antifluorite Na2S (Fm-3m, No. 225) by DFT (r2SCAN) → V/N 23 A^3/atom; vs experiment: volume = 23.39 Å³/atom (diffraction)
Ga2Ni3LiO8 (R-3m, No. 166) by DFT (r2SCAN) → V/N 9 A^3/atom
K2AlF5 (P4/mmm) by r²SCAN0 → V/N 16 A^3/atom; vs experiment: volume = 16.45 Å³/atom (diffraction)
CuRb2CsO2 (I4/mmm, No. 139) by hybrid DFT (HSE06) → V/N 26 A^3/atom
ZnFeInO4 (P3m1) by r²SCAN+U+rVV10 → V/N 12 A^3/atom
CdCa2As2 (Cmc2_1, No. 36) by DFT (PBE) → V/N 26 A^3/atom; vs experiment: volume = 25.44 Å³/atom (296 K, diffraction)
C15 Cr2Nb by DFT (r2SCAN) → V/N 14 A^3/atom; vs experiment: volume = 14.13 Å³/atom (diffraction)
Zn3SiSb2Te2 (P-4m2) by r²SCAN+rVV10 → V/N 28 A^3/atom
AlLaLi2O4 (I-42m, No. 121) by DFT (r2SCAN) → V/N 11 A^3/atom
Ti2Ni (Cmmm) by DFT (r2SCAN) → V/N 14 A^3/atom; vs experiment: Ti2Ni (Fd-3m): volume = 15.11 Å³/atom (diffraction)
Sc3Co2Sn (P-4m2) by DFT (r2SCAN) → V/N 19 A^3/atom
Au6La2Sb3 (C2/m, No. 12), non-spin-polarized by DFT (r2SCAN) → V/N 25 A^3/atom
V3CrLi4O8 (C2/m, No. 12) by r²SCAN+U → V/N 9 A^3/atom
tetragonal VPbO3 by DFT (PBE) → V/N 14 A^3/atom; vs experiment: volume = 13.53 Å³/atom (300 K, diffraction)
Cs2CoMnO4 (I-4) by DFT (r2SCAN) → V/N 18 A^3/atom
ScCsFr2Cl6 (P2_1/c, No. 14) by r²SCAN+rVV10 → V/N 36 A^3/atom